Within GGA-PBEsol, Ti5CN4 in No. 166 (-1% biaxial strain in the (11-20) plane) is found to have a volume per atom of 9.3 Å³ per atom. Within MACE-MPA-0 (machine-learned potential), B3P2As in No. 156 is found to have a volume per atom of 12.4 Å³ per atom. SnSi2C3 in No. 119 was studied in MACE-MPA-0+D3(BJ) (machine-learned potential), where its volume per atom equals 12.0 Å³ per atom. NbRu in P4/mmm was studied in PW91, where its volume per atom equals 16.1 Å³ per atom. Measurements on it find a volume of 15.88 Å³/atom (diffraction). LiBiO3 in R-3c (at 2 GPa) was studied in GGA-PBEsol, where its volume per atom equals 11.8 Å³ per atom. In4TeSe2S in No. 42 (-3% biaxial strain in the (001) plane) was studied in LDA, where its volume per atom equals 25.1 Å³ per atom. Within PBE+D3(BJ), TaW3S4Se4 in No. 156 is found to have a volume per atom of 18.9 Å³ per atom. Ag3AsS3 in C2/c (-1% uniaxial strain along [001]) was studied in SevenNet-0 (machine-learned potential), where its volume per atom equals 22.7 Å³ per atom. Experiment gives unstrained Ag3AsS3 (C2/c) a volume of 21.53 Å³/atom (diffraction). ordered W0.25Mo0.75S2 in No. 8 was studied in PET-OMat-S+D3(BJ) (machine-learned potential), where its volume per atom equals 17.5 Å³ per atom. Ba2SnTiO6 in Pmm2 was studied in r²SCAN, where its volume per atom equals 13.6 Å³ per atom. ordered Ta0.5Nb0.5S2 in No. 164 was studied in r²SCAN+D3(BJ), where its volume per atom equals 19.5 Å³ per atom. Within PET-OMat-S (machine-learned potential), La2TiO5 in Pnma (-2% uniaxial strain along [100]) is found to have a volume per atom of 15.6 Å³ per atom. As measured, unstrained La2TiO5 (Pnma) has a volume of 15.46 Å³/atom (293 K, diffraction). Within CHGNet 0.3.0 (machine-learned potential), Hf4TiN5 in I4/mmm (+0.5% biaxial strain in the (001) plane) is found to have a volume per atom of 11.4 Å³ per atom. Within MACE-MPA-0 (machine-learned potential), LaTiAl2O6 in P4/nbm is found to have a volume per atom of 10.4 Å³ per atom. Li2MnF6 in P-31m was studied in GGA-PBEsol, where its volume per atom equals 9.7 Å³ per atom. Measurements on Li2MnF6 (P-3m1) find a volume of 10.44 Å³/atom (diffraction). Within GFN1-xTB (tight binding), Ga5AlN6 in No. 8 (+1.6% biaxial strain in the (001) plane) is found to have a volume per atom of 13.1 Å³ per atom. CsScPBr in No. 160 was studied in r²SCAN, where its volume per atom equals 29.9 Å³ per atom. NbPt3S6Se2 in P2/m was studied in PBE+D3(BJ), where its volume per atom equals 18.7 Å³ per atom. Within GGA-PBEsol, Sc4O3S3 in No. 10 (at 8 GPa) is found to have a volume per atom of 14.2 Å³ per atom. Within r²SCAN+D3(BJ), PbGeP2 in P3m1 (-1.2% biaxial strain in the (0001) plane) is found to have a volume per atom of 26.6 Å³ per atom. ordered Ga0.5Al0.5N in No. 156 (+0.75% biaxial strain in the (0001) plane) was studied in GGA-PBE, where its volume per atom equals 11.3 Å³ per atom. BaSrNb2O6 in No. 123 was studied in r²SCAN, where its volume per atom equals 13.5 Å³ per atom. Ba2LaSbO6 in No. 148 was studied in r²SCAN, where its volume per atom equals 16.2 Å³ per atom. Within RPBE+U, MnSeO4 in Cmcm (spins alternating (001) planes) is found to have a volume per atom of 14.6 Å³ per atom. Experiment gives MnSeO4 (Pnma) a volume of 13.39 Å³/atom (diffraction).